DFT results

Within rev-vdW-DF2, SnTiMoTe$_{6}$ (space group Cm, No. 8) is found to have a volume of 27.4 Å³/atom.
HfZrNb$_{2}$S$_{8}$ (space group C2/m, No. 12) was studied in DFT (PBE), where its volume equals 21.6 Å³/atom.
Na$_{3}$Li$_{3}$NiO$_{4}$ (space group P6$_{3}$mc, No. 186) was studied in PBE+U, where its volume equals 11.9 Å³/atom.
Sr$_{2}$HfZrO$_{6}$ (space group P4/mmm, No. 123) (under an applied pressure of 10 GPa) was studied in DFT (PBEsol), where its volume equals 13.2 Å³/atom.
MgIr$_{2}$O$_{4}$ (space group Fd$\bar{3}$m, No. 227) was studied in DFT (PBEsol), where its volume equals 11.6 Å³/atom.
AlInN2 (space group R-3m) was studied in DFT (PBEsol), where its volume equals 10.4 Å³/atom.
Ni2InBi (space group P4mm) was studied in r2SCAN meta-GGA, where its volume equals 17.7 Å³/atom.
4H-SiC (biaxial ε$_{∥}$ = +1%, (11$\bar{2}$0) plane) was studied in EDIP (force field), where its volume equals 10.5 Å³/atom. In the lab, unstrained SiC (R3m) shows a volume of 10.33 Å³/atom (diffraction).
In2Ga2As3Sb (space group R3m) (-1.5% uniaxial strain along [0001]) was studied in WC, where its volume equals 27.3 Å³/atom.
Within PBE+D3(BJ), ordered Mo$_{0.75}$W$_{0.25}$S$_{2}$ (space group P$\bar{6}$m2, No. 187) is found to have a volume of 17.3 Å³/atom.
Cu$_{3}$TaSe$_{4}$ (space group P$\bar{4}$3m, No. 215) was studied in r2SCAN meta-GGA, where its volume equals 22.9 Å³/atom.
Within SevenNet-0 (machine-learned potential), Sc$_{2}$InBN$_{4}$ (space group Cmmm, No. 65) is found to have a volume of 10.7 Å³/atom.